DFT results

According to r²SCAN, Pt2Fe5Pd in I4/mmm has a magnetic moment per atom of 2.06 μB/atom.

At the revTPSS level, trigonal SrAg₂Se₂ in P3̄m1 shows a formation energy per atom of -0.85 eV per atom.

According to GGA-PBEsol, trigonal Ru₃Ir₂Ag in P3m1 has a frequency of the lowest Γ-point optical mode (negative values denote imaginary frequencies) of 57.75 cm^-1, a phonon-limited basal-plane resistivity at room temperature of 10.95 uOhm cm, a c-axis ρe-ph at room temperature of 27.48 uOhm cm, an electron-phonon coupling constant λ of 0.563 and an electronic mean free path at room temperature of 4.842 nm.

At the PBEsol+DMFT level, tetragonal TiPtZn in P4/nmm shows a calculated bandgap of 0.00 eV.

At the MACE-MPA-0+D3(BJ) (machine-learned potential) level, monoclinic Mo₃S₃Se₂Te in Cm (ε_biax = +1.5% in the (001) plane, all other strains zero) shows a frequency of the lowest Γ-point optical mode (negative values denote imaginary frequencies) of 89.83 cm^-1.

At the DFT-LDA level, tetragonal Rb₂MoOBr₅ in I4mm (remark: doubtful: the gap is so narrow that the bands may be inverted) shows a harmonic average of the effective mass of holes over crystal directions of 2.069 mₑ.

According to r²SCAN, monoclinic Sb₂SO₆ in C2/c (under biaxial strain of -0.75% in the (010) plane) has a static dielectric constant ε0 of 11.8.

At the MS1 level, tetragonal HgPbS₂ in P4̄m2 (remark: doubtful: the cell and its end members may not have kept one structure) shows an energy relative to the composition-weighted average of HgS and PbS in their F4̄3m forms of 29.93 meV/atom.

According to GGA-PBEsol, rhombohedral Ga₄AlP₃As₂ in R3m (remark: without LO-TO splitting) has a highest-frequency Γ mode without LO–TO splitting of 422 cm^-1.

According to SevenNet-0 (machine-learned potential), hexagonal In₃AsO₄ in P6₃ has a bulk modulus of 15 GPa.

According to GGA-PBEsol, ZrNbSiC in P63mc has a bulk modulus of 189 GPa.

At the PET-OMat-S (machine-learned potential) level, tetragonal NbAu₄ in I4/m (-0.8% strain applied along the [001] axis) (remark: without LO-TO splitting) shows a highest-frequency Γ mode without LO–TO splitting of 153 cm^-1.

According to GGA-PBEsol, cubic Li₂PdAl in F4̄3m has a DOS within ~0.2 eV of EF of 0.368 states/eV per atom, an average vF of 8.445 10⁵ m/s, a VRH shear modulus G of 33.76 GPa, a VRH Young's modulus of 88.08 GPa, an elastic constant C11 of 97.07 GPa and an elastic constant C12 of 64.08 GPa.

According to rVV10, trigonal HfZrPtSe₆ in P3m1 has a bulk modulus of 39 GPa.

According to GGA-PBEsol, orthorhombic BaCaMg in Imma has a polycrystalline longitudinal sound velocity of 3.182 km s⁻¹, a vt (polycrystal) of 1.735 km s⁻¹ and a Debye temperature from elastic constants of 168.2 K.

According to HSE, trigonal CdBeZn₂S₄ in P3m1 (at the lattice parameters of MgBeZn₂S₄) has an average nearest-neighbor distance ⟨dNN⟩ of 2.255 Å and a mean bond length between the Cd site and its 4 nearest neighbours of 2.462 Å.

According to GGA-PBEsol, tetragonal AlGa₂PAs₂ in I4̄m2 (+3% strain applied along the [100] axis) has a calculated bandgap of 1.05 eV.

At the HSEsol level, TaWMoRh in P4mm shows a DOS within ~0.2 eV of EF of 0.699 states/eV per atom and an average vF of 4.216 10⁵ m/s.

At the r²SCAN level, triclinic Bi₃SbSi₂O₁₀ in P1 shows a cell volume per atom of 14.0 Å³/atom.

According to WC, tetragonal HfTiNbCu in P4mm has a formation energy per atom of -0.03 eV per atom.

At the optPBE-vdW level, cubic Fr₂MoAgBr₆ in Fm3̄m shows a magnetic moment per atom of 0.30 μB/atom.

At the GGA-PBEsol level, Al4BAs5 in R3m shows a frequency of the lowest Γ-point optical mode (negative values denote imaginary frequencies) of 49.36 cm^-1.

According to HSE, orthorhombic La₄Pt₄SbAs₃ in Imm2 has a cell volume per atom of 23.1 Å³/atom.

According to PET-OMAD-S (machine-learned potential), tetragonal Mg₄CdS₅ in I4̄m2 has a cell volume per atom of 23.0 Å³/atom.

At the HSE level, orthorhombic ErCoZn in Imma shows a DOS within ~0.2 eV of EF of 0.357 states/eV per atom, a spin polarization ratio near the Fermi energy of 35.22 % and a maximum local spin moment of 2.965 Bohr magnetons.

According to r²SCAN, Rb2ZrF4Cl2 in C2/m has a static dielectric constant ε0 of 6.8.

According to HSE06+D3, In2AlGaS2Se2 in Pm has a cell volume per atom of 26.0 Å³/atom.

At the EV93 level, Ba2SrS3 in P-3m1 shows an effective mass of electrons of 0.50 mₑ.

At the r²SCAN level, tetragonal MgRuGa in I4mm shows a cell volume per atom of 15.2 Å³/atom.

As measured, Cu (Fm-3m) has a volume of 11.50 Å³/atom (diffraction). At the DFT-LDA level, fcc copper shows a cell volume per atom of 10.9 Å³/atom.

According to HSE, tetragonal CoNiZn₂ in P4/mmm has a calculated bandgap of 0.00 eV.

At the optB88-vdW level, rhombohedral CsLaTe₂ in R3̄m shows a formation energy per atom of -1.59 eV per atom.